Calculated properties

Ga2S3 in C2/m
functional: HSE06+D3(BJ)
remark: without LO-TO splitting
highest zone-center phonon frequency: 428 cm-1
experiment: Ga2S3 (Cc): highest zone-centre phonon 407 cm⁻¹ (powder, Raman scattering)